DFT results

formula; space group; case; theory; remark; result; observed
TiGe; F-43m; lattice fixed to that of SnGe; DFT-PBEsol; -; "Poisson's ratio (Hill) 0.426; polycrystalline longitudinal elastic wave velocity vl 3.226 km s⁻¹; vt (polycrystal) 1.159 km s⁻¹; Debye temperature ΘD from the average sound velocity 128.2 K"; -
Ag2CuSn; Pmm2; +1.6% biaxial strain in the (001) plane; PET-OMAD-S (machine-learned potential); -; V/N 17.0 Å³/atom; -
Mn3Co2Pt5; P2/m; -; DFT-PBE; -; magnetic moment 1.65 μB per atom; -
InGaAlSb3; P3m1; -; DFT-PBEsol; without LO-TO splitting; highest optical phonon frequency at Γ 311 cm-1; -
KNaTa2O6; P4/mmm; -; RPBE; doubtful; electron effective mass m* 0.41 m0; -
NaLi6BiO6; R-3m; -; DFT-PBE; -; "density 4.056 g/cm3; ⟨dNN⟩ 2.033 Å; unit-cell parameter a 8.457 Å; c 7.328 Å; mean distance d_avg of the 24 nearest atoms from the Na site 3.055 Å"; -
Ba3CdTa2O9; P-3m1; (0001) biaxial strain, ε = +0.75%; DFT-PBE; -; V/N 15.2 Å³/atom; -
In5BN6; P3m1; -; DFT-PBE; -; V/N 14.8 Å³/atom; -
NaLiNb2S6; R32; -; SevenNet-0 (machine-learned potential); -; V/N 21.0 Å³/atom; -
sphalerite (ZnS); -; (001) biaxial strain, ε = +1.6%; DFT-PBE; -; "hole eff. mass (directional harmonic avg.) 0.368 m0; ΔE vs. the undeformed cell 2.760 meV per atom; half-trace of the in-plane stress tensor (compression negative) 1.342 GPa"; unstrained ZnS (zincblende, F-43m): hole mass = 0.59 m_e (300 K)
Mg2SnBr6; -; sheet, +0.8% biaxial strain in its plane; HSE03; -; electron affinity 3.18 eV; -
Y2Sc3N5; R-3m; (0001) biaxial strain, ε = -3%; DFT-PBE; -; V/N 12.2 Å³/atom; -
CoSbS; P213; -; PW91; -; V/N 16.9 Å³/atom; CoSbS (Pmn21): volume = 17.15 Å³/atom (diffraction)
In5AsSb4; R3m; -; PW91; -; V/N 35.5 Å³/atom; -
SnO2; Pbcn; on the lattice of PbO2; DFT-r2SCAN; -; "⟨dNN⟩ 2.140 Å; mean distance d_avg of the 6 nearest atoms from the Sn site 2.163 Å"; -
Nb5TiC3B3; P3m1; at 7.5 GPa; DFT-PBE; -; average DOS within approximately ±0.4 eV of the Fermi level 0.348 states/eV per atom; -
FeIrPt2; Fm-3m; lattice fixed to that of FeIrNi2; DFT-PBE; -; "⟨dNN⟩ 2.483 Å; mean distance d_avg of the 8 nearest atoms from the Pt site 2.483 Å"; -
Mo4S5Se3; P3m1; (0001) biaxial strain, ε = +2%; GFN1-xTB (tight binding); doubtful: it relaxed to a cell whose proportions differ from the given one's by over 8%; "ΔE vs. the undeformed cell 7.905 meV per atom; half-trace of the in-plane stress tensor (compression negative) 3.265 GPa"; -
TiSiO4; Cmmm; -; DFT-HSE06; -; computed energy band gap 2.49 eV; -
PbSiN2; P3m1; -; MACE-MPA-0+D3(BJ) (machine-learned potential); -; V/N 15.9 Å³/atom; -
CdMgZn2Te4; Pmm2; -; DFT-PBE; -; "unit-cell parameter a 4.493 Å; lattice constant b 8.975 Å; c 6.419 Å; density 4.990 g/cm3; ⟨dNN⟩ 2.728 Å; shortest center-to-vertex distance in the Cd coordination polyhedron 2.846 Å"; -
Hg2SeTe; P3m1; -; DFT-PBEsol; -; "density 7.923 g/cm3; ⟨dNN⟩ 2.701 Å; unit-cell parameter a 4.477 Å; c 7.337 Å; mean distance d_avg of the 4 nearest atoms from the Hg site 2.747 Å"; -
ScIn3N4; Pm; -; DFT (LDA); -; electron effective mass m* 0.14 m0; -
NiCu2AuSn2; I4mm; -; DFT-PBE; -; E_f -0.02 eV atom⁻¹; -